Simulation summary

Ca2MnRh4Ge3 (P-4m2) was studied in DFT (r2SCAN), where its volume equals 17.8 Å³ per atom.
Within r²SCAN+rVV10, C18F16 (P-1) is found to have a volume of 11.8 Å³ per atom. Experiment gives C18F16 (P-1) a volume of 13.07 Å³/atom (293 K, diffraction).
Within DFT (r2SCAN), NiAgIn4 (P4/mmm) is found to have a volume of 21.6 Å³ per atom.
LaCo4Si4 (I4/m) was studied in DFT (r2SCAN), where its volume equals 14.2 Å³ per atom.
Zr4SiSb7 (Pm) was studied in DFT (r2SCAN), where its volume equals 23.3 Å³ per atom.
Cs2MnW3O12 (R-3m) was studied in r²SCAN+U, where its volume equals 14.6 Å³ per atom.
Within DFT (r2SCAN), Fe2TeSe3 (Pm) is found to have a volume of 21.0 Å³ per atom.
CaCuCo2F8 (Cmmm) was studied in r²SCAN+U, where its volume equals 12.7 Å³ per atom.